Within PBE+D3, OsO4 [C2/c] is found to have a computed energy band gap of 3.39 eV.
Within G₀W₀@PBE, M'-YTaO4 [P2/c] (on the r2SCAN structure) is found to have a computed energy band gap of 6.08 eV. As measured, it has an optical gap of 5.1 eV (at an unstated temperature, from absorption and luminescence, on a powder).
Within CAM-B3LYP, Pb3B3O10N [Pnma, No. 62] (r2SCAN-optimized structure) is found to have a computed energy band gap of 7.46 eV.
Within r²SCAN0, Al3Na5F14 [P4/mnc, No. 128] is found to have a computed energy band gap of 10.62 eV.
Within DD-RSH-CAM with spin-orbit coupling, BiTeCl (bismuth telluride chloride) [P6_3mc, No. 186] (r2SCAN+rVV10 optimized structure) is found to have a computed energy band gap of 1.02 eV. As measured, BiTeCl (P63mc) has a band gap of 0.77 eV (an absorption edge that doping may raise slightly, at 5 K, by infrared transmission, on thin flakes).
BaLiB9O15 [R-3c, No. 167] (r2SCAN-optimized structure) was studied in r²SCANh, where its computed energy band gap equals 7.10 eV.
Rb2Zn3Se4O12 [P2_1/c, No. 14] was studied in rVV10, where its computed energy band gap equals 3.87 eV.
Within r²SCAN0, MgCr2O4 (magnesium chromite) [Fd-3m, No. 227] is found to have a computed energy band gap of 6.33 eV. Measurements on MgCr2O4 (Fd-3m) find a band gap of 3.1 eV (nanostructure).